Li2HgGeS3Se (Cc) was studied in revM06, where its calculated band gap equals 4.1 eV.
Within HSE06, Ag2ZnSi2 (C2/m, #12) is found to have a calculated band gap of 0.0 eV.
Within DD-PBE0, PbHfO3 (P6_3/mmc, #194) is found to have a calculated band gap of 4.2 eV. In the lab, PbHfO3 (perovskite, Pbam) shows a band gap of 3.4 eV (optical measurement).
ordered Sn0.375Ge0.625Se (P1, #1) was studied in TASK, where its calculated band gap equals 1.4 eV.
Within r2SCAN, Mn2Ni3Ge (P6_3/mmc, #194) is found to have a calculated band gap of 0.0 eV.
Ba4Ti3Se10 (I4/mmm, #139) (with the lattice vectors of Ba4Zr3Se10) was studied in r2SCAN, where its calculated band gap equals 0.0 eV.
Within MS2, Mn2P (I4/mcm, #140) is found to have a calculated band gap of 0.0 eV. Experiment gives Mn2P (P-62m) a band gap of 0 eV (a metal, no gap).
Within HSE03, VCo (Pm-3m, #221) ([111] axis strained uniaxially by +1.5%) is found to have a calculated band gap of 0.0 eV.
Within HSE06, Ti6C3S2 (C2/m, #12) is found to have a calculated band gap of 0.0 eV.
Within r2SCAN, Ti4InPbN2 (P-6m2, #187) is found to have a calculated band gap of 0.0 eV.
SrAs2Se3S (P1, #1) (P1 configuration, 59% heteroatomic pairs) was studied in PBEsol+D3(BJ), where its calculated band gap equals 1.0 eV.
Within r2SCAN, SrMnCdP (P4/nmm) is found to have a calculated band gap of 0.0 eV.
Within SOGGA11, PtRu2NiGe4 (Pm, #6) is found to have a calculated band gap of 0.0 eV.
Within r2SCAN, PbMgF4 (Cmcm, #63) (with the lattice vectors of BaMgF4) is found to have a calculated band gap of 5.7 eV.
Within M06, MoO3 (Cmcm) (+1% uniaxial strain along [010]) is found to have a calculated band gap of 2.0 eV. In the lab, unstrained MoO3 (α) shows a band gap of 3.0 eV (approximate, reported values vary from 2.7 to 3.2 eV).
WAlSe4 (Pmmm, #47) was studied in HSE06, where its calculated band gap equals 0.0 eV.